Computed values

| Crystal | Symmetry | Case | Functional | Remark | Debye characteristic temperature from elastic data [K] | observed |
|---|---|---|---|---|---|---|
| ordered Sc0.5In0.5N | #166 | - | DFT-PBE | - | 570.8 | - |
| Al2NP | P-4m2 | - | PBE+D3(BJ) | - | 648.6 | - |
| ordered AlP0.5As0.5 | #156 | - | DFT-PBE | - | 441.3 | - |
| fluorite-type AuIn2 | - | - | DFT-PBEsol | - | 172.8 | Debye temperature = 187 K |
| ordered Si0.5Sn0.5 | #194 | - | PET-OMAD-S (machine-learned potential) | - | 245.8 | - |
| Li2 O3 Te1 | #9 | - | DFT (LDA) | - | 355.1 | - |
| Ge1 Na2 O2 | #19 | with the lattice vectors of Na2SnO2 | DFT-PBEsol | - | 317.2 | - |
| C4 Mo2 Si1 Ti1 | #156 | ordered P3m1 structure with 30% unlike-atom pairs | SevenNet-l3i5 (machine-learned potential) | - | 338.7 | - |
| wurtzite CdS | P63mc | - | DFT-PBE | - | 219.7 | Debye temperature = 215 K (hexagonal) |
| hexagonal close-packed Ti | - | - | DFT-PBE | - | 406.6 | Debye temperature = 420 K (α, calorimetric) |
| intermetallic AgZn | #187 | - | MACE-MPA-0 (machine-learned potential) | - | 241.5 | AgZn (Pm-3m): Debye temperature = 217 K (from the low-temperature heat capacity, on a polycrystal) |
| Ge1 O8 Zr3 | #65 | - | DFT-r2SCAN | - | 643.1 | - |
| Heusler VMn2Al | Fm-3m | - | DFT-PBEsol | doubtful | 592.0 | - |
| RbCSeF3 | P21/c | - | DFT-r2SCAN | - | 134.3 | - |
| intermetallic RhCd2 | #123 | - | WC | - | 284.7 | - |
| YScAl2N4 (yttrium scandium aluminum nitride) | #166 | - | DFT-PBEsol | - | 778.6 | - |
| ZrSi3O8 | Cmmm | - | DFT-PBEsol | - | 908.5 | - |
| intermetallic LiPd | #187 | - | DFT-PBEsol | - | 329.9 | - |
| InAgO (indium silver oxide) | #123 | - | DFT (LDA) | - | 130.2 | - |
| Cu | Fm-3m | - | DFT-PBE | - | 348.9 | Debye temperature = 343 K (compiled low-temperature limit) |
| ZrGeO4 | P4/nbm | - | DFT-PBEsol | - | 548.4 | - |
| I1 K3 S1 | #146 | - | PBE+D3(BJ) | - | 150.9 | - |
| Sr2HfSnO6 | P4/m | - | DFT-PBEsol | - | 514.8 | - |
| Ge1 Si11 | #8 | - | PET-MAD-S 1.6 (machine-learned potential) | - | 555.1 | - |